{"compound": "HfSi2O6", "space_group": "C222", "system": "-1.6% biaxial strain in the (100) plane", "method": "WC", "remark": "doubtful", "harmonic mean of the directional hole effective masses [m_0]": 1.918}
{"compound": "GeHfO4", "space_group": "P-3m1", "system": "ordered P3m1 structure with 25% unlike-atom pairs", "method": "DFT-PBEsol", "calculated band gap E_g [eV]": 2.9}
{"compound": "PtCoNiSi6", "space_group": "P3m1", "system": "at 4.5 GPa", "method": "DFT-PBEsol", "DOS within ~0.2 eV of E_F [states/eV per atom]": 0.171}
{"compound": "AsLi2O6Ta", "space_group": "R3", "method": "PW91", "harmonic mean of the directional hole effective masses [m_0]": 2.304}
{"compound": "HfO4Ti", "space_group": "I-4m2", "system": "biaxial ε_∥ = -1.2%, (001) plane", "method": "DFT-PBEsol", "remark": "without LO-TO splitting", "top zone-centre optical mode [cm-1]": 710}
{"compound": "NbS2Se2W", "space_group": "P-6m2", "method": "GFN1-xTB (tight binding)", "V/N [Å³/atom]": 17}
{"compound": "LiNbO2", "space_group": "P63/mmc", "system": "+1% biaxial strain in the (0001) plane, other dimensions held", "method": "DFT-PBE", "lowest optical-branch frequency at the BZ center (negative for an imaginary mode) [cm-1]": 62.05, "direction-averaged optical dielectric constant": 8.760, "orientationally averaged refractive index in the long-wavelength limit": 2.960}
{"compound": "Hf4S10Zr", "system": "sheet", "method": "DFT-PBE", "E_vac − E_VBM [eV]": 6.4}
{"compound": "InO3Sc", "space_group": "R32", "method": "SevenNet-l3i5 (machine-learned potential)", "V/N [Å³/atom]": 13}
{"compound": "HfS2Se6Sn3", "space_group": "P3m1", "method": "DFT (LDA)", "calculated band gap E_g [eV]": 0.4}
{"compound": "Al2CCr3Ni", "space_group": "Fd-3m", "method": "DFT-PBE", "cell parameter a [Å]": 10.84}
{"compound": "O4TaY", "space_group": "P-4m2", "method": "DFT-PBEsol", "V/N [Å³/atom]": 11, "lab value": "O4TaY (P2/c): volume 12.25 Å³/atom (diffraction)"}
{"compound": "N3NbTaZr", "space_group": "Imm2", "system": "ε_[100] = +0.5%, uniaxial", "method": "DFT-PBE", "d_max from Nb to its first coordination shell [Å]": 2.321, "avg. transverse strain ε_T [%]": -0.149}
{"compound": "BiNa2NbO6", "space_group": "R3", "method": "DFT-PBEsol", "remark": "without LO-TO splitting", "top zone-centre optical mode [cm-1]": 783}
{"compound": "AlC3Ti2W2", "space_group": "P3m1", "system": "biaxial ε_∥ = +1.5%, (0001) plane", "method": "DFT-r2SCAN", "cell parameter a [Å]": 3.093, "lattice constant c [Å]": 23.48, "ρ_calc [g/cm³]": 8.986, "avg. NN distance r_NN [Å]": 2.224, "shortest Al–neighbor distance in the first coordination shell [Å]": 2.777, "d_max from Al to its first coordination shell [Å]": 3.093}
{"compound": "Mn2Fe5Co", "space_group": "Amm2", "method": "DFT-PBEsol", "net spin moment [μB/atom]": 1.9}
{"compound": "clinoenstatite (MgO3Si)", "system": "biaxial ε_∥ = -1.6%, (010) plane", "method": "HSEsol", "calculated minimum direct band gap [eV]": 6.738, "lab value": "unstrained MgO3Si (enstatite, Pbca): band gap 8.8 eV (300 K, normal-incidence specular reflectance)"}
{"compound": "Co3IrSi4", "space_group": "R3", "method": "DFT-PBEsol", "ρ_calc [g/cm³]": 8.830, "avg. NN distance r_NN [Å]": 2.326, "cell parameter a [Å]": 6.342, "lattice constant c [Å]": 7.796, "average distance from the Ir site to its 13 nearest neighbors [Å]": 2.598}
{"compound": "Al4GaP5", "space_group": "Imm2", "method": "MACE-MPA-0 (machine-learned potential)", "bulk modulus B [GPa]": 92}
{"compound": "Ag3GeLa3Si2", "space_group": "P-6", "system": "biaxial ε_∥ = +1%, (0001) plane", "method": "PET-OMAD-S (machine-learned potential)", "E(ε) − E(0) [meV/atom]": 1.228, "mean in-plane normal stress in the tension-positive convention [GPa]": 0.886}
{"compound": "brannerite-type MnO6V2", "system": "biaxial ε_∥ = -3%, (010) plane", "method": "DFT-PBEsol", "V/N [Å³/atom]": 10, "lab value": "unstrained MnO6V2 (C2/m): volume 11.39 Å³/atom (diffraction)"}
{"compound": "BGa2InN4", "space_group": "Cm", "method": "SevenNet-0 (machine-learned potential)", "formation enthalpy [eV atom⁻¹]": -0.2}
{"compound": "Bi2SnSr", "space_group": "I4/mmm", "system": "ε_[110] = -0.8%, uniaxial", "method": "DFT-PBEsol", "cell parameter a [Å]": 4.812, "lattice constant c [Å]": 20.82, "ρ_calc [g/cm³]": 8.603, "avg. NN distance r_NN [Å]": 3.392, "shortest Bi–neighbor distance in the first coordination shell [Å]": 3.389, "d_max from Bi to its first coordination shell [Å]": 3.624}
{"compound": "MgCd2Zn3O6", "space_group": "Cm", "system": "-1.5% uniaxial strain along [001]", "method": "DFT-PBEsol", "calculated minimum direct band gap [eV]": 0.443}
{"compound": "Na6SiS", "space_group": "P-6m2", "method": "DFT-PBEsol", "formation enthalpy [eV atom⁻¹]": -0.3}
{"compound": "Pt3SSe4Te", "space_group": "Cm", "system": "under an applied pressure of 3 GPa", "method": "DFT (LDA)", "DOS within ~0.2 eV of E_F [states/eV per atom]": 0.240}
{"compound": "GeSnO2", "space_group": "P4mm", "system": "at 2 GPa", "method": "PBEsol+U+D3(BJ)", "lowest optical-branch frequency at the BZ center (negative for an imaginary mode) [cm-1]": 112.1}
{"compound": "Co2IrNi", "space_group": "P4/mmm", "system": "under an applied pressure of 8 GPa", "method": "MACE-MPA-0 (machine-learned potential)", "lowest optical-branch frequency at the BZ center (negative for an imaginary mode) [cm-1]": 119.1}
{"compound": "bcc W", "method": "DFT-PBE", "DOS within ~0.2 eV of E_F [states/eV per atom]": 0.459, "average Fermi velocity [10⁵ m/s]": 8.019, "Hill-averaged shear modulus G_H [GPa]": 148.5, "Hill Young's modulus E_H [GPa]": 383.1, "elastic stiffness constant C11 [GPa]": 513.8, "elastic stiffness constant C12 [GPa]": 198.7, "lab value": "shear modulus 150 GPa (approximate), Young's modulus 410 GPa (bcc, 293 K), C11 502 GPa (single crystal, 298 K), C12 198 GPa (cubic, single crystal, 293 K)"}
{"compound": "CSi", "space_group": "P6_3/mmc", "method": "DFT-HSE06", "calculated minimum direct band gap [eV]": 1.611, "lab value": "CSi (3C, F-43m): smallest direct gap 6.0 eV (298 K)"}
{"compound": "Li2O5Sn2", "space_group": "Ccc2", "system": "ε = +1.5% along [010], all other strain components zero", "method": "DFT-PBEsol", "electron effective mass [m_0]": 0.42}
{"compound": "2H-GeSi", "system": "ε = -4.5% along [11-20], all other strain components zero", "method": "vdW-DF-C09", "remark": "doubtful: the gap is so narrow that the bands may be crossed or inverted", "calculated minimum direct band gap [eV]": 0.467}